Computed values

Crystal & Space group & System & Theory & Magnetic moment per atom [μ_B/atom] & lab value \\
\hline
CoNi2 & #139 & -1% (001) biaxial strain & DFT (PBEsol) & 0.98 & - \\
Cu3Co & #166 & - & DFT (PBEsol) & 0.33 & - \\
Y2Mn2FeCoGe4 & #21 & - & LAK & 1.13 & - \\
LaMn2O6 & #162 & - & DFT (PBEsol) & 0.56 & - \\
GdTaO4 & P2/c & +4.5% shear strain between [010] and [100] & r2SCAN meta-GGA & 1.17 & unstrained GdTaO4 (C2/c): saturation moment per atom = 1.147 μB (powder, saturating magnetisation at 2 K and 9 T) \\
LaCeTiAlO6 & #146 & - & HSE06 hybrid DFT & 0.20 & - \\
NbCoPb & #216 & at the lattice parameters of NbIrPb & TASK & 0.00 & - \\
Co2RuSi2 & #139 & +2% (001) biaxial strain & r2SCAN+rVV10 & 0.37 & - \\
NiSnF6 & #148 & pressure: 2.5 GPa & MS-PBEl & 0.25 & - \\
TiCuAl & #74 & - & r2SCAN meta-GGA & 0.44 & - \\
WFeCoSi & F-43m & - & optB88-vdW & 0.62 & - \\
V2Pd5Rh & #139 & - & WC & 0.19 & - \\